With DFT (r2SCAN), we obtain for trigonal SnPb₂Si₃Ge₆ in P31m ((0001) in-plane biaxial strain of -2.4%) an average volume per atom of 24.8 A^3/atom.

Calculations on triclinic Ni₃Ga₄B₃O₁₅ in P1 with DFT (r2SCAN) yield a net magnetization of 0.12 μB per atom.

With DFT (PBEsol), we obtain for orthorhombic BiVO₄ in Cmmm an average volume per atom of 12.7 A^3/atom. In experiments on BiVO4 (Pbcn), the volume is 13.46 Å³/atom (diffraction).

With DFT-LDA, we obtain for PbBr4 in P-43m an average volume per atom of 31.4 A^3/atom.

Calculations on tetragonal ordered Hf₀.₇₅Zr₀.₂₅S₂ in P-4m2 with GW (G₀W₀@PBE) yield a calculated bandgap energy of 1.26 eV.

With DFT (PBE), we obtain for hexagonal Hf₃Co₃GeSi₂ in P-6 (remark: doubtful: it includes the strain energy of another functional's geometry) a ΔHf of -0.71 eV per atom.

With DFT (PBE), we obtain for LaYAl2O6 in P4/mmm (+2.25% shear strain between [110] and [001]) an average nearest-neighbor distance of 2.033 Å.

With DFT (PBEsol), we obtain for tetragonal Cu₂SiO₄ in I4₁/amd (+1.5% axial strain in the [001] direction) a spin polarization near the Fermi level of -5.00 %, a highest spin magnetic moment among all atomic sites of 0.579 μB and an energy relative to the unstrained structure of -0.253 meV atom⁻¹.

With DFT (r2SCAN), we obtain for monoclinic Ti₂TaNbN₄ in P2/m (P = 12 GPa) a density of states within about 0.2 eV of the Fermi energy of 0.404 states/eV per atom.

With DFT (PBE), we obtain for hexagonal Nb₂Fe₃Ge in P6₃/mmc a net magnetization of 0.00 μB per atom.

Calculations on rhombohedral Li₂TaNbO₆ in R-3 (-1.2% axial strain in the [0001] direction) with DFT-LDA yield a calculated bandgap energy of 2.74 eV.

With DFT (r2SCAN), we obtain for rhombohedral GaAlNAs in R3m (-0.5% axial strain in the [0001] direction) a density of states within about 0.2 eV of the Fermi energy of 0.119 states/eV per atom.

With DFT (PBEsol), we obtain for GaAl2BP4 in P3m1 a mass density of 2.961 g/cm3, an average nearest-neighbor distance of 2.213 Å, a lattice parameter along the a axis of 3.682 Å, a c of 12.34 Å and an average distance from the P site to the atoms in its nearest-neighbour shell of 2.271 Å.

Calculations on rhombohedral AlBAs₂ in R3m (+3.6% axial strain in the [1-100] direction) with PET-MAD-S 1.6 (machine-learned potential) yield an average volume per atom of 18.7 A^3/atom.

Calculations on Cd2SeTe in P-4m2 (-0.8% biaxial strain in the (001) plane) with bond-order (force field) yield an energy relative to the unstrained structure of 0.534 meV atom⁻¹ and an avg. in-plane stress (+ = tension) of -0.397 GPa.

Calculations on monoclinic ZrWGe₄ in P2 with PET-MAD-S 1.6 (machine-learned potential) yield a G_VRH of 91.77 GPa, a Hill-averaged Young's modulus of 222.7 GPa, a νH of 0.213, a polycrystalline longitudinal elastic wave velocity vl of 5.138 km/s, a vt (polycrystal) of 3.102 km/s and a Debye temperature derived from elastic moduli of 401.8 K.

Calculations on tetragonal Fe₆PtNi in P4/mmm with WC yield a density of states within about 0.2 eV of the Fermi energy of 1.030 states/eV per atom, a spin polarization near the Fermi level of -52.78 % and a highest spin magnetic moment among all atomic sites of 2.671 μB.

With PET-OMat-S (machine-learned potential), we obtain for Y2GeSnO7 in Cm (-0.75% biaxial strain in the (010) plane) an average volume per atom of 15.2 A^3/atom.

With HSE06@PBE, we obtain for Tl2As2SnS6 in P-3 (+2.4% biaxial strain in the (0001) plane) a calculated smallest valence-to-conduction band gap at the same k-point of 1.437 eV. In experiments on unstrained Tl2As2SnS6 (P-3), the band gap is 1.68 eV (powder, diffuse reflectance).

Calculations on orthorhombic SnPbO₃ in Amm2 with DFT (PBEsol) (remark: doubtful: it includes the strain energy of another functional's geometry) yield a ΔHf of -1.45 eV per atom.

With PBE0@PBE, we obtain for trigonal Pb₂SnI₆ in P3m1 a calculated smallest valence-to-conduction band gap at the same k-point of 3.262 eV.

With DFT (PBE), we obtain for CdZnS2 in P-4m2 (at 4.5 GPa) an average volume per atom of 21.5 A^3/atom.

Calculations on orthorhombic ordered Mg₀.₅Zn₀.₅F₂ in Cmmm with DFT-LDA yield an average volume per atom of 10.7 A^3/atom.

Calculations on Sn3Ge3Si6N16 in P1 (-1.5% biaxial strain in the (010) plane) with DFT (r2SCAN) yield a conduction-band effective mass of 0.36 m₀.